In the lab, Cs2KYF6 (Fm-3m) shows a volume of 21.06 Å³/atom (diffraction). LDA predicts that cubic elpasolite Cs2KYF6 has a V/N of 19.3 Å³ per atom.